monoclinic TaCr2Mo8 (space group #12) was studied in r2SCAN+rVV10, where its volume equals 15.0 Å³ per atom.
tetragonal In4GaN5 (space group #87) (uniaxial strain ∥ [100]: +0.8%) was studied in GFN1-xTB (tight binding), where its volume equals 13.7 Å³ per atom.
Within DFT (LDA), monoclinic NiGa2P3 (space group #8) is found to have a volume of 18.2 Å³ per atom.
Sc2Nb2Fe2SiGe3 (space group Cm) (+1.5% biaxial strain in the (100) plane) was studied in PET-MAD-S 1.6 (machine-learned potential), where its volume equals 16.1 Å³ per atom.
orthorhombic Cs3VO2S2 (space group #44) was studied in DFT (PBEsol), where its volume equals 31.8 Å³ per atom.
monoclinic InGeBi (space group #8) was studied in PET-OMAD-S (machine-learned potential), where its volume equals 25.8 Å³ per atom.
hexagonal strontium nickelate (space group #194) was studied in PET-MAD-S 1.6 (machine-learned potential), where its volume equals 11.9 Å³ per atom.
Within hybrid DFT (HSE06), trigonal CdHg3Zn4Se8 (space group #156) (under biaxial strain of -0.8% in the (10-10) plane) is found to have a volume of 26.0 Å³ per atom.
trigonal Nb2Ta3Mo4 (space group #164) was studied in HISS, where its volume equals 16.6 Å³ per atom.
tetragonal CoNb6 (space group #139) was studied in DFT (PBEsol), where its volume equals 16.4 Å³ per atom.
Within DFT (PBEsol), tetragonal Ta5WCo4 (space group #123) is found to have a volume of 14.4 Å³ per atom.
orthorhombic InAlAsSb (space group #26) was studied in DFT (PBEsol), where its volume equals 28.4 Å³ per atom.
hexagonal MgIn2S4 (magnesium indium sulfide) (space group #186) (uniaxial strain ∥ [1-100]: +1%) was studied in SevenNet-l3i5+D3(BJ) (machine-learned potential), where its volume equals 23.4 Å³ per atom. In experiments on unstrained MgIn2S4 (Fd-3m), the volume is 21.80 Å³/atom (diffraction).
Within PET-OMat-S (machine-learned potential), nickeline (nickel arsenide) (space group #194) is found to have a volume of 14.4 Å³ per atom. In the lab, it shows a volume of 14.07 Å³/atom (diffraction).
monoclinic KVS2O8 (space group #12) was studied in DFT (r2SCAN), where its volume equals 13.7 Å³ per atom.
Within OFR2, trigonal NbAl3CN3 (space group #156) is found to have a volume of 9.5 Å³ per atom.